Computed values

At the PBEsol level, cubic RuTe2 shows a lowest zone-center optical phonon frequency (negative if imaginary) of 100.9 cm^-1.

At the TPSS level, a two-dimensional crystal of PdSeO3 shows an electron affinity (EA) of 4.0 eV.

According to r2SCAN, SiO2 (space group Imma) has a volume of 19 Å³ per atom. In the lab, SiO2 (P3221) shows a volume of 12.56 Å³/atom (298 K, diffraction).

According to PBEsol, alpha-MoB2 has a volume of 9 Å³ per atom. In experiments on it, the volume is 8.36 Å³/atom (diffraction).

At the MACE-MPA-0 (machine-learned potential) level, MgB2Si2 (space group Pnnm) shows a volume of 13 Å³ per atom.

According to HSE06, ordered Sn0.625Si0.375 (space group P-43m) (on the lattice of Sn5Ge3) has a calculated band gap of 0.2 eV.

At the WC level, cubic ZnS (-1% biaxial strain in the (111) plane) shows an E(ε) − E(0) of 1.604 meV atom⁻¹ and an average in-plane normal stress (+ tensile, − compressive) of -1.387 GPa.

According to GFN1-xTB (tight binding), B2NP (space group Cmm2) (at 4 GPa) has a calculated min. direct gap of 1.048 eV.

According to PBEsol, Li2MnSiO4 (space group Fmm2) (+1% biaxial strain in the (100) plane, other dimensions held) has a net magnetization of 0.0 μ_B/atom.

According to r2SCAN+D4, SrBiO2I (space group Cmcm) has a lowest zone-center optical phonon frequency (negative if imaginary) of 57.52 cm^-1, an average high-frequency dielectric constant of 4.512 and a polarization-averaged long-wavelength refractive index of 2.124.

According to r2SCAN, NbW (space group Cmmm) has an electronic density of states near the Fermi level (within about 0.2 eV) of 0.651 states/eV per atom and an average Fermi velocity of 7.202 10⁵ m/s.

At the HSE06@PBE level, hexagonal GaS shows a calculated band gap of 2.2 eV. Experimentally, it has a band gap of 2.52 eV (layered hexagonal, photoconductivity spectroscopy).

At the LDA level, Pb3CGe2 (space group P3m1) shows a B_0 of 57 GPa.

According to optB88-vdW, Ti2SSe2Te (space group P3m1) (+1.5% biaxial strain in the (0001) plane) (remark: doubtful) has an electronic density of states near the Fermi level (within about 0.2 eV) of 0.522 states/eV per atom.

At the PBE level, spinel CdCr2S4 (space group Fd-3m) (+1.5% biaxial strain in the (001) plane) shows a largest atomic spin magnetic moment of 2.727 Bohr magnetons, an E(ε) − E(0) of 2.619 meV atom⁻¹ and an average in-plane normal stress (+ tensile, − compressive) of 1.421 GPa. When unstrained CdCr2S4 (normal cubic spinel, Fd-3m) is measured, the ordered moment is 3 μB (single crystal, for Cr, 2 K, SQUID magnetometry).

According to HSE06, a two-dimensional crystal of Cs2O has a VBM depth below vacuum of 2.3 eV.